Simulation summary

HSE12 gives NbCs2F4 in I4/mmm (remark: doubtful: this method may have relaxed the cell to another structure than the given one) an atomic volume of 20.5 Å^3/atom. As measured, unstrained TeO3 (R-3c) has a volume of 11.35 Å³/atom (diffraction). PET-OMAD-S (machine-learned potential) gives β-TeO3 (under uniaxial strain of +1.5% in the [0001] direction) an atomic volume of 12.2 Å^3/atom. DFT (PBEsol) gives Al2BAs3 in I-4m2 (at 8 GPa) an atomic volume of 18.1 Å^3/atom. WC gives AlNaS2 in P-3m1 an atomic volume of 18.1 Å^3/atom. DFT (r2SCAN) predicts that Ga2SbS4 in I4/m has an atomic volume of 23.9 Å^3/atom. DFT (r2SCAN) predicts that Rb2FrI2Br in Cm has an atomic volume of 51.0 Å^3/atom. LAK gives CdFrICl2 in P4/mmm an atomic volume of 35.1 Å^3/atom. DFT (PBEsol) predicts that AlGaNP in R3m (under biaxial strain of -0.5% in the (0001) plane) has an atomic volume of 15.3 Å^3/atom. DFT (PBEsol) gives GaMnSi in P4/nmm an atomic volume of 12.0 Å^3/atom. r²SCAN+SOC gives AlIn4P5 in R3m an atomic volume of 24.6 Å^3/atom. SevenNet-0 (machine-learned potential) gives Ga2Al2P3As in P3m1 an atomic volume of 21.5 Å^3/atom. PET-OMat-S+D3(BJ) (machine-learned potential) gives Ag2ScAlO4 in P-3m1 (1 + 1 superlattice) an atomic volume of 12.4 Å^3/atom. r²SCAN+SOC predicts that Ge6S5Se in P-3m1 has an atomic volume of 20.0 Å^3/atom. When PtHfSi (Pnma) is measured, the volume is 15.91 Å³/atom (diffraction). DFT (PBEsol) predicts that PtHfSi in Pnma has an atomic volume of 15.7 Å^3/atom. In the lab, Rb2ZrCl6 (Fm-3m) shows a volume of 29.29 Å³/atom (diffraction). PET-OMat-S (machine-learned potential) predicts that Rb2ZrCl6 in R-3 has an atomic volume of 31.7 Å^3/atom. HSE06+D3(BJ) predicts that CdCa3F4Cl4 in Pm has an atomic volume of 19.6 Å^3/atom.